DFT results

crystal; space group; case; theory; remark; volume [Å³/atom]; experiment
Ba2STe; R-3m; -; PBEsol+D3; -; 36; -
ordered MoSe0.5Te1.5; P3m1; -; r²SCAN+rVV10; -; 24; -
ordered Hf0.5Ti0.5N; P3m1; under uniaxial strain of +1% in the [1-100] direction; MACE-MPA-0 (machine-learned potential); -; 11; -
YInSc8Ga2N12; C2/m; -; DFT-PBEsol; -; 11; -
YSn3; Fm-3m; -; DFT-r2SCAN; -; 28; -
NaCuRe2O8; I-4; -; DFT-r2SCAN; -; 15; -
LaPd5; P6/mmm; -; PET-OMAD-S (machine-learned potential); -; 18; volume = 17.97 Å³/atom (diffraction)
half-Heusler TiNiGe; F-43m; -; DFT-PBEsol; -; 15; -
K3MnF6; P-1; -; PBE+U; -; 17; -
ZrTaSi2; Pmmm; -; MACE-MPA-0 (machine-learned potential); -; 17; -
WO3; Im-3; -; DFT-PBEsol; -; 14; WO3 (P21/c): volume = 13.22 Å³/atom (diffraction)
Ga4Sn3Ge; I-42m; -; DFT-PBEsol; -; 21; -
paraelectric LiNbO3; R-3c; -; DFT-PBEsol; -; 11; volume = 10.29 Å³/atom (diffraction)
Pd2Au3Cu2Si3; P2/m; under uniaxial strain of -1.6% in the [010] direction; DFT-PBEsol; -; 15; -
In2NAs; P-4m2; -; DFT-PBE; -; 22; -
CoFe; P-6m2; -; DFT-PBE; not the ground state; 11; CoFe (Pm-3m): volume = 11.66 Å³/atom (diffraction)
ordered In0.5Al0.5Sb; R3m; under uniaxial strain of -1% in the [0001] direction; CHGNet 0.3.0 (machine-learned potential); -; 33; -
CaCu5-type LaCu5; P6/mmm; -; DFT-PBEsol; -; 15; -
zincblende LiBr; -; -; DFT-PBEsol; -; 24; LiBr (Fm-3m): volume = 20.81 Å³/atom (diffraction)
CuScO2; P-6m2; -; DFT-PBEsol; -; 12; CuScO2 (P63/mmc): volume = 12.79 Å³/atom (300 K, diffraction)
PtPd2Ni3Si3; Pm; ε_biax = +2% in the (001) plane; optB88-vdW; -; 14; -
K6V2O7; P21/c; -; PBE+U; -; 20; -
ordered PbSe0.5S0.5; P4mm; -; vdW-DF; -; 31; -
AsZrN2Cl; I-4m2; -; DFT-r2SCAN; -; 17; -